Simulation summary

Formula	Space group	Theory	Result	experiment
Ti2ON2	P1, no. 1	HSE06	calculated minimum direct energy gap 2.10 eV	-
Sr2BeP2	Cmc21, no. 36	HSE06	calculated minimum direct energy gap 1.32 eV	-
SrZn2N2	P-3m1, no. 164	HSE06	calculated minimum direct energy gap 1.66 eV; calculated band gap with SOC 1.65 eV	band gap = 1.6 eV (powder)
Rb2CaWO2(PO4)2	C2, no. 5	HSE06	calculated minimum direct energy gap 4.78 eV	-
RaAg2GeS4	I-42m, no. 121	HSE06	calculated minimum direct energy gap 2.29 eV; calculated band gap with SOC 1.69 eV	-
B1 BaO	-	HSE06	calculated minimum direct energy gap 3.30 eV; mass density 6.02 g/cm^3; energy above the convex hull of competing phases -498 meV/atom	smallest direct gap = 3.98 eV (NaCl type, single crystal, 2 K, direct gap at X point), density = 6.02 g/cm³ (halite type)
LiZr2N3	Cmcm, no. 63	HSE06	calculated minimum direct energy gap 1.36 eV; calculated band gap with SOC 1.35 eV	-
KSnO2	P-1, no. 2	HSE06	calculated minimum direct energy gap 3.82 eV; calculated band gap with SOC 3.61 eV	-
LuBi3O6	R-3, no. 148	HSE06	calculated minimum direct energy gap 3.58 eV; calculated band gap with SOC 3.17 eV	-
KInAl2Te4	I422	HSE06	calculated minimum direct energy gap 2.68 eV; calculated band gap with SOC 2.42 eV	-
Ag2HgSnTe2Se2	P1, no. 1	HSE06+D3	calculated minimum direct energy gap 0.62 eV; calculated band gap with SOC 0.48 eV; mass density 6.69 g/cm^3; energy above the convex hull of competing phases 53 meV/atom	-
CaAl2Si2-type BaMg2As2	-	HSE06	calculated minimum direct energy gap 2.22 eV; calculated band gap with SOC 1.56 eV	-